cubic perovskite cesium calcium chloride [Pm-3m] was studied in GW (G₀W₀@PBE), where its calculated band gap equals 7.78 eV.

Within GFN1-xTB (tight binding), CSi3 [P3m1] (uniaxially strained by +1% along [0001], zero transverse strain) is found to have a calculated band gap of 0.00 eV.

Within PBEsol, Cd2SeTe [P3m1] is found to have a calculated band gap of 0.18 eV.

Within RPBE, In2AlBi3 [P3m1] is found to have a calculated band gap of 0.00 eV.

hexagonal gallium(III) phosphide (at the lattice parameters of AlP) was studied in PBEsol, where its calculated band gap equals 1.21 eV. Measurements on GaP (P63mc) find a band gap of 2.19 eV (nanostructure, film, 10 K, photoluminescence excitation).

LaO6RbZr2 [Amm2] ((001) biaxial strain, ε = +0.8%) was studied in PW91, where its calculated band gap equals 3.10 eV.

Cl6NbTi [Fm-3m] was studied in WC, where its calculated band gap equals 0.00 eV.

BrClNi [Cc] (at the lattice parameters of PdBrCl) was studied in LDA, where its calculated band gap equals 0.00 eV.

C2GeSi [R3m] ((11-20) biaxial strain, ε = +1%) was studied in PBE0@PBE, where its calculated band gap equals 2.80 eV.

Within vdW-DF, Al6Cu3IrRu4 [Amm2] is found to have a calculated band gap of 0.00 eV.

Within PBEsol, CaNb2O6Sr [Fm-3m] is found to have a calculated band gap of 0.00 eV.

Within PBE, Zr3HfO8 [Amm2] (on the lattice of Zr3TiO8) is found to have a calculated band gap of 4.24 eV.